First-principles data

r2SCAN+U gives triclinic NiLiTe$_2$O$_8$ (space group P-1, no. 2) a calculated band-gap energy of 0.85 eV.

HSE06 gives monoclinic SnBeAsP (space group Cc, no. 9) a calculated band-gap energy of 1.38 eV.

r²SCAN gives cubic RhMgSc$_4$ (space group F-43m, no. 216) a calculated band-gap energy of 0.00 eV.

HSE06 predicts that LaMnSbO6 (space group P312) has a calculated band-gap energy of 4.34 eV.

r2SCAN+rVV10 predicts that tetragonal Bi$_3$La$_4$Te (space group I4/mmm, no. 139) has a calculated band-gap energy of 0.00 eV.

DD-RSH-CAM with spin-orbit coupling gives hexagonal GaScO$_3$ (space group P6$_3$cm, no. 185) a calculated band-gap energy of 6.21 eV.

HSE06 predicts that orthorhombic Sc$_2$Se$_3$ (space group Fddd, no. 70) has a calculated band-gap energy of 1.38 eV. When it is measured, the band gap is 2.13 eV.

HSE06 predicts that Ruddlesden-Popper Zr$_2$Ba$_3$S$_7$ (space group I4/mmm, no. 139) has a calculated band-gap energy of 1.24 eV. When Zr2Ba3S7 (P42/mnm) is measured, the band gap is 1.28 eV (single crystal, 295 K, photoluminescence peak).

r²SCAN gives tetragonal Pt$_3$V$_2$ (space group I4/mmm, no. 139) a calculated band-gap energy of 0.00 eV.

HSE06 predicts that monoclinic GaInZnO$_4$ (space group P2$_1$/m, no. 11) has a calculated band-gap energy of 2.86 eV. In the lab, GaInZnO4 (R-3m) shows a band gap of 3.5 eV (single crystal).

GW (G0W0 from r2SCAN) gives monoclinic Ca$_4$GeN$_4$ (space group P2$_1$/c, no. 14) (start: r²SCAN) a calculated band-gap energy of 2.69 eV.

HSE06+D3 gives rhombohedral InGeSe (space group R-3m, no. 166) a calculated band-gap energy of 0.79 eV.

PBEsol predicts that orthorhombic CuNi$_2$Y$_6$ (space group Immm, no. 71) has a calculated band-gap energy of 0.00 eV.

HSE06 gives tetragonal InLa$_2$O$_2$ (space group I4/mmm, no. 139) a calculated band-gap energy of 0.14 eV.

r²SCAN predicts that tetragonal CuLiP (space group P4/nmm, no. 129) has a calculated band-gap energy of 0.00 eV.

r2SCAN+rVV10 predicts that monoclinic SnLiRbO$_2$ (space group C2/m, no. 12) has a calculated band-gap energy of 1.86 eV.

HSE06 predicts that rhombohedral IrSc$_6$O$_{12}$ (space group R-3, no. 148) has a calculated band-gap energy of 2.10 eV.

r2SCAN+rVV10 gives rhombohedral SnAg$_3$Mg (space group R-3m, no. 166) a calculated band-gap energy of 0.00 eV.

HSE06 predicts that monoclinic Bi$_8$Ga$_{15}$TiP$_8$ (space group C2, no. 5) has a calculated band-gap energy of 0.75 eV.

r²SCAN gives Cs2CdI4 (space group Pnma) a calculated band-gap energy of 3.42 eV.

HSE06 gives AgZn2AlTe4 (space group I-4) a calculated band-gap energy of 1.90 eV.

HSE06+D3 gives orthorhombic InCdAgS$_3$ (space group C222$_1$, no. 20) a calculated band-gap energy of 1.70 eV.

r2SCAN+rVV10 gives tetragonal InAgGeSe$_4$ (space group I-4, no. 82) a calculated band-gap energy of 1.33 eV. When InAgGeSe4 (tetragonal) is measured, the band gap is 1.58 eV.

HSE06 predicts that tetragonal Ta$_2$Sr$_3$O$_7$ (space group I4/mmm, no. 139) has a calculated band-gap energy of 0.00 eV.